How well do first-principles methods describe Li2In2GeSe6 (Cc)?

Band gap: calculated: DFT-r2SCAN 1.65 eV; DFT-PBEsol 1.13 eV; r²SCAN with spin-orbit coupling, on the r²SCAN+rVV10 structure 1.60 eV; r²SCAN0 3.15 eV; r²SCANh 2.25 eV; DFT-HSE06 2.16 eV; PBE0 2.86 eV; r²SCANh, on the r²SCAN+rVV10 structure 2.20 eV; vdW-DF2 0.90 eV; DFT-PBE 1.17 eV; DFT (LDA) 1.12 eV; RPBE 1.32 eV; BLYP 1.09 eV; HISS, on the r²SCAN+rVV10 structure 2.48 eV | experiment: 2.3 eV (powder)
Density: calculated: DFT-r2SCAN 4.5 g/cm³; r²SCAN+rVV10 4.63 g/cm³ | experiment: 4.642 g/cm³ (monoclinic, X-ray density)
Volume: calculated: DFT-PBE 27.25 Å³/atom; AM05 26.3 Å³/atom; r²SCANh 26.39 Å³/atom; DFT (LDA) 24.31 Å³/atom; PBE0 26.57 Å³/atom; DFT-r2SCAN 26.52 Å³/atom; HSE06+D3 24.35 Å³/atom; DFT-HSE06 26.63 Å³/atom; MS2 26.08 Å³/atom; revPBE 28.65 Å³/atom; DFT-PBEsol 25.43 Å³/atom; vdW-DF3-opt2 25.74 Å³/atom; r²SCAN+D4 25.97 Å³/atom; r²SCAN+D3 25.68 Å³/atom | experiment: 25.68 Å³/atom (296 K, diffraction)